At the HISS level, CaPb2Te3 (space group P-3m1) shows a computed band gap of 1.78 eV. According to PBEsol, the (001) face of CrCoP (chromium cobalt phosphide) (space group Pnma, No. 62) (13.1 Å thin film) has a computed band gap of 0.00 eV. According to HSE06, a film with its surfaces parallel to the (10-10) planes of Hf6CuTe2 (hafnium copper telluride) (thickness ≈ 13 Å, indices referred to the ordered cell, Zr substituted for the outermost Hf) has a computed band gap of 0.00 eV. According to HSE06, the fluorite PaO2(110) surface (5.7 Å thin film) has a computed band gap of 0.00 eV. According to LDA, the intermetallic Y3Al(111) surface (space group Pm-3m, No. 221) (8.2 Å thin film) has a computed band gap of 0.00 eV. At the HISS level, the (010) face of LaCoN3 (lanthanum cobalt nitride) (space group C2/m, No. 12) (8.0 Å thin film) shows a computed band gap of 1.48 eV. According to HSE06, the intermetallic MnNi5Zn6(001) surface (space group Immm, No. 71) (11.3 Å thin film) has a computed band gap of 0.00 eV. At the GW (G₀W₀@r2SCAN) level, the (110) face of Zn2SnO4 (zinc tin oxide) (space group Cmmm, No. 65) (9.6 Å thin film) shows a computed band gap of 3.75 eV. According to DD-RSH-CAM, CaMoO4 (space group P2/c) has a computed band gap of 5.69 eV. Experimentally, CaMoO4 (tetragonal scheelite, I41/a) has a band gap of 3.79 eV (powder, UV-vis diffuse reflectance). At the HSE06 level, intermetallic NiPt (space group P2/m, No. 10) shows a computed band gap of 0.00 eV. In experiments on Pt0.5Ni0.5 (alloy, disordered fcc, Fm-3m), the band gap is 0 eV (a metal, no gap). At the HISS level, intermetallic Fe3CoNi12 (space group Amm2, No. 38) shows a computed band gap of 0.00 eV. At the HSE06 level, the (10-10) surface of Rh2Pt7 (space group P-31m) (12.4 Å film) shows a computed band gap of 0.00 eV. According to PBEsol+DMFT, a film with its surfaces parallel to the (10-10) planes of intermetallic CoSn (about 10 Å thick, with silicon in place of the outermost tin) has a computed band gap of 0.00 eV. According to rMGGAC, the intermetallic ZnAl(100) surface (space group P4/nmm, No. 129) (12.7 Å thin film) has a computed band gap of 0.00 eV. At the r2SCAN level, the ordered W0.5Mo0.5Ge2(010) surface (space group Cmmm, No. 65) (8.2 Å thin film) shows a computed band gap of 0.00 eV. At the HSE06 level, the (100) surface of AgAl3 (space group P4/nmm) (12.9 Å film) shows a computed band gap of 0.00 eV.